Within PBEsol, GaAl2N3 (space group I-4m2, #119) is found to have a calculated band gap of 3.14 eV. Experimentally, GaAl2N3 (alloy, P63mc) has a band gap of 4.87 eV (film, optical transmittance and reflectance).
KCuTe (space group P4/nmm, #129) was studied in PET-OMAD-S (machine-learned potential) (remark: without LO-TO splitting), where its highest zone-center phonon equals 153 cm-1.
Within SevenNet-0 (machine-learned potential), W2CoNi (space group Pmmm, #47) is found to have a formation energy of -0.01 eV/atom.
Ruddlesden-Popper strontium orthotitanate was studied in PBEsol, where its hole mass (harmonic mean over directions) equals 1.435 m_e.
Within PBEsol+D3(BJ), boron phosphide (BP) (space group Fm-3m, #225) is found to have a formation energy of 0.49 eV/atom. In the lab, BP (cubic, F-43m) shows a formation enthalpy of -115.5 kJ/mol (298 K).
Within r2SCAN, sodium azide (NaN3) (space group R-3m, #166) (uniaxial strain ε = +1% along [0001]) is found to have a hole mass (harmonic mean over directions) of 2.135 m_e, an energy relative to the unstrained cell of 0.452 meV/atom and a uniaxial stress, positive in tension of 0.909 GPa.
B3 beryllium selenide was studied in r2SCAN, where its volume equals 17.3 Å³/atom.
Within PBEsol, SnGe (space group F-43m, #216) (under biaxial strain of -3% in the (001) plane) is found to have a longitudinal speed of sound in a polycrystal of 4.231 km/s, a transverse speed of sound in a polycrystal of 2.318 km/s and an elastic Debye temperature of 254.7 K.
Within PBEsol, Zn3CdSe4 (space group P-43m, #215) is found to have a volume of 23.8 Å³/atom.
H-phase Ti2AlN (pressurized to 15 GPa) was studied in r2SCAN, where its resistivity at 300 K equals 14.3 μΩ cm. As measured, Ti2AlN (MAX phase, P63/mmc) at ambient pressure has a resistivity of 25 μΩ cm (300 K, residual resistivity ratio 8.5).
Ga2AlN3 (space group I-4m2, #119) was studied in PBE, where its electron effective mass equals 0.19 m_e.
wurtzite indium arsenide (space group P63mc, #186) was studied in PET-OMAD-S (machine-learned potential), where its bulk modulus equals 52 GPa. When InAs (zincblende, F-43m) is measured, the bulk modulus is 60 GPa.
Al3P2N (space group Imm2, #44) was studied in PET-MAD-S 1.6 (machine-learned potential), where its formation energy equals -0.85 eV/atom.
Within PET-OMAD-S+D3(BJ) (machine-learned potential), delafossite YCuO2 (space group R-3m, #166) is found to have a volume of 14.8 Å³/atom.
zinc-blende cadmium sulfide (under biaxial strain of -0.75% in the (111) plane) was studied in GLLB-SC, where its electron effective mass equals 0.17 m_e. In experiments on unstrained CdS (wurtzite, P63mc), the electron mass is 0.21 m_e (300 K).
Within PBEsol, NbHfCN (space group P4/mmm, #123) is found to have an elastic Debye temperature of 614.7 K.
Within PBEsol, zinc-blende boron nitride (under biaxial strain of -1.5% in the (001) plane) is found to have a longitudinal speed of sound in a polycrystal of 16.33 km/s, a transverse speed of sound in a polycrystal of 10.60 km/s and an elastic Debye temperature of 1934 K. Experimentally, unstrained BN (F-43m) has a Debye temperature of 1860 K (calorimetric, T→0 limit from published cryogenic heat capacities). Experimentally, unstrained BN (zinc blende, F-43m) has a longitudinal speed of sound of 16000 m/s, or 16 km/s (orientational average, inelastic X-ray scattering) and a transverse speed of sound of 11200 m/s (orientational average, inelastic X-ray scattering).
Within r2SCAN+D3(BJ), silicon carbide (SiC) (space group Cmmm, #65) ([010], [100] shear strain component = +6.75%) is found to have an energy relative to the unstrained cell of 3.090 meV/atom and a shear stress of 1.091 GPa.
Within MACE-MPA-0 (machine-learned potential), WMoCV (space group P3m1) is found to have a lowest optical phonon at the zone centre (negative if imaginary) of -90.94 cm⁻¹.
Within LDA, AgScO2 (space group P63/mmc, #194) (at the lattice parameters of AgGaO2) is found to have an electron effective mass of 0.56 m_e.
Within PBEsol, KMgH3 (space group Pm-3m) (-1.5% uniaxial strain along [111]) is found to have a bulk modulus of 39 GPa.
Within AM05, BaMg2Sb2 (space group P-3m1, #164) (pressurized to 4.5 GPa) is found to have a volume of 29.0 Å³/atom. When BaMg2Sb2 (P-3m1) at ambient pressure is measured, the volume is 31.92 Å³/atom (diffraction).
Within LDA, Al4AsP3 (space group P-43m) is found to have a bulk modulus of 86 GPa.
B3N2P (space group Imm2, #44) was studied in PBE+D3(BJ) (remark: doubtful: it includes the strain energy of another functional's geometry), where its formation energy equals -0.62 eV/atom.